rhombohedral Pt3Au2 in R-3m was studied in r²SCAN, where its √⟨v_F²⟩ equals 5.10 10⁵ m/s, its plasma frequency along the a axis equals 7.19 eV, its plasma frequency along the b axis equals 7.19 eV and its Drude plasma frequency for E ∥ c equals 5.84 eV. orthorhombic Ga2AlN3 in Imm2 was studied in r²SCAN, where its lattice contribution to the thermal conductivity along a at room temperature (Boltzmann transport, r2SCAN functional) equals 149.82 W m-1 K-1, its r2SCAN lattice thermal conductivity κL in the b direction at room temperature from the phonon Boltzmann equation equals 114.22 W m-1 K-1, its κph ∥ c (300 K, BTE, r2SCAN) equals 116.92 W m-1 K-1, its phonon mean-free-path at a normalised accumulated thermal conductivity of 0.5 at room temperature (Peierls–Boltzmann equation, r²SCAN) equals 376.0 nm, its mean κ_lat at room temperature with no phonon–isotope scattering (r2SCAN phonon BTE) equals 137.00 W m-1 K-1 and its four-phonon scattering fraction for heat-carrying modes at room temperature from the Boltzmann transport equation with r2SCAN equals 2.5 %. defect chalcopyrite HgGa2Te4 in I-4 (temperature: 300) was studied in r²SCAN, where its largest eigenvalue of κ_lat (r2SCAN, phonon BTE, T = 300 K) equals 1.93 W m-1 K-1, its mean κ_lat at room temperature with no phonon–isotope scattering (r2SCAN phonon BTE) equals 1.93 W m-1 K-1, its four-phonon scattering fraction for heat-carrying modes at room temperature from the Boltzmann transport equation with r2SCAN equals 14.0 %, its phonon mean-free-path at a normalised accumulated thermal conductivity of 0.5 at room temperature (Peierls–Boltzmann equation, r²SCAN) equals 87.3 nm, its lattice contribution to the thermal conductivity along a at room temperature (Boltzmann transport, r2SCAN functional) equals 1.93 W m-1 K-1 and its r2SCAN lattice thermal conductivity κL in the b direction at room temperature from the phonon Boltzmann equation equals 1.93 W m-1 K-1. Ag2CuCoO4 in P2/m was studied in r²SCAN, where its magnetic moment equals 0.0 μB per atom. Cs2TlCaBr6 in Fm-3m was studied in r2SCAN+rVV10, where its ρ_calc equals 4.38 g/cm^3, its formation energy with respect to competing phases equals 74 meV/atom and its energy of cohesion equals 3.21 eV/atom. Cu2HgSiSe4 in Pmn21 was studied in HSE, where its calculated band-gap energy equals 1.1 eV. monoclinic cobalt pyrovanadate in P21/c was studied in r2SCAN+U, where its V/N equals 12 Å3/atom. In the lab, Co2V2O7 (P21/c) shows a volume of 11.71 Å³/atom (diffraction). hexagonal SrIn2As2 in P63/mmc was studied in r2SCAN+rVV10, where its magnetic moment equals 0.0 μB per atom.